{"compound": "NaCuMnTe2", "space_group": "P3m1, trigonal", "method": "r2SCAN meta-GGA", "mean atomic volume [Å³ per atom]": 25.4}
{"compound": "LaCuGa2", "space_group": "Cmcm, orthorhombic", "system": "non-spin-polarized", "method": "r²SCAN+rVV10", "mean atomic volume [Å³ per atom]": 19.3}
{"compound": "K2Al2As2O7", "space_group": "P-3m1, trigonal", "method": "r²SCAN+rVV10", "mean atomic volume [Å³ per atom]": 16.0}
{"compound": "BeCoO2", "space_group": "Pna21, orthorhombic", "method": "r²SCAN+U", "mean atomic volume [Å³ per atom]": 9.1}
{"compound": "HoCuSb2", "space_group": "P4/nmm, tetragonal", "method": "r2SCAN meta-GGA", "mean atomic volume [Å³ per atom]": 22.5}
{"compound": "NaWF7", "space_group": "Cm, monoclinic", "method": "r2SCAN meta-GGA", "mean atomic volume [Å³ per atom]": 14.0}
{"compound": "Ag2BCl5", "space_group": "P-1", "method": "r2SCAN meta-GGA", "mean atomic volume [Å³ per atom]": 25.4}
{"compound": "Na2PdP2", "space_group": "P21/c, monoclinic", "method": "r²SCAN+rVV10", "mean atomic volume [Å³ per atom]": 17.6}
{"compound": "CaSn3", "space_group": "Pm-3m, cubic", "method": "r2SCAN meta-GGA", "mean atomic volume [Å³ per atom]": 26.6, "measured": "volume 26.49 Å³/atom (diffraction)"}
{"compound": "lead bromide iodide", "space_group": "Pnma, orthorhombic", "method": "DFT (PBE)", "mean atomic volume [Å³ per atom]": 40.7}
{"compound": "aluminum oxyfluoride", "space_group": "Pmmn, orthorhombic", "method": "HSE06+D3", "mean atomic volume [Å³ per atom]": 9.7}
{"compound": "MnReF6", "space_group": "C2/m, monoclinic", "method": "r²SCAN+U", "mean atomic volume [Å³ per atom]": 15.3}
{"compound": "BiMnSe2I", "space_group": "C2/m, monoclinic", "method": "r2SCAN meta-GGA", "mean atomic volume [Å³ per atom]": 28.2}
{"compound": "BaMnCuAs2", "space_group": "P42/mmc", "method": "r2SCAN meta-GGA", "mean atomic volume [Å³ per atom]": 22.2}
{"compound": "MgNiH3", "space_group": "Pm-3m", "method": "DFT (PBEsol)", "mean atomic volume [Å³ per atom]": 7.3}
{"compound": "neptunium bismuthide", "space_group": "P4/mmm, tetragonal", "method": "DFT (PBE)", "mean atomic volume [Å³ per atom]": 28.3}
{"compound": "Sr8YNi", "space_group": "P-3m1, trigonal", "method": "r2SCAN meta-GGA", "mean atomic volume [Å³ per atom]": 48.8}
{"compound": "RbBiF6", "space_group": "Fm-3m", "method": "HSE06 hybrid DFT", "mean atomic volume [Å³ per atom]": 27.9, "measured": "RbBiF6 (R-3): volume 16.93 Å³/atom (diffraction)"}
{"compound": "FeIn2O5H", "space_group": "P-3m1, trigonal", "method": "r²SCAN+rVV10", "mean atomic volume [Å³ per atom]": 11.2}
{"compound": "AgScHf2O6", "space_group": "P2/m, monoclinic", "method": "r2SCAN meta-GGA", "mean atomic volume [Å³ per atom]": 17.8}
{"compound": "MgMnFeF6", "space_group": "C2/m, monoclinic", "method": "r²SCAN+U", "mean atomic volume [Å³ per atom]": 12.1}
{"compound": "Zn2HfTiN4", "space_group": "Pc, monoclinic", "method": "HSE06 hybrid DFT", "mean atomic volume [Å³ per atom]": 11.4}
{"compound": "Ti3Pt4", "space_group": "R-3", "method": "r2SCAN meta-GGA", "mean atomic volume [Å³ per atom]": 15.7}
{"compound": "La3Ag3Bi4", "space_group": "I-43d", "method": "DFT (PBE)", "mean atomic volume [Å³ per atom]": 28.6}
{"compound": "La3Ce4O10Te2", "space_group": "I4mm, tetragonal", "method": "DFT (PBE)", "mean atomic volume [Å³ per atom]": 18.1}
{"compound": "Ru2HfGe", "space_group": "Fm-3m, cubic", "method": "DFT (PBE)", "mean atomic volume [Å³ per atom]": 15.3}
{"compound": "Hf2TcFe", "space_group": "Fm-3m", "method": "r2SCAN meta-GGA", "mean atomic volume [Å³ per atom]": 16.2}
{"compound": "SrBiO2Br", "space_group": "Cmcm, orthorhombic", "method": "HSEsol", "mean atomic volume [Å³ per atom]": 20.4, "measured": "volume 20.88 Å³/atom (diffraction)"}
{"compound": "Cr2H(NH2)5", "space_group": "P1, triclinic", "method": "r2SCAN meta-GGA", "mean atomic volume [Å³ per atom]": 8.7}
{"compound": "MgZr5Cu2", "space_group": "P4/mmm", "method": "r2SCAN meta-GGA", "mean atomic volume [Å³ per atom]": 20.0}
{"compound": "RbNiBr3", "space_group": "Pm-3m", "method": "r2SCAN meta-GGA", "mean atomic volume [Å³ per atom]": 27.2, "measured": "RbNiBr3 (P63/mmc): volume 28.40 Å³/atom (diffraction)"}
{"compound": "LaHfTaO6", "space_group": "Cm", "method": "HSE06 hybrid DFT", "mean atomic volume [Å³ per atom]": 12.8}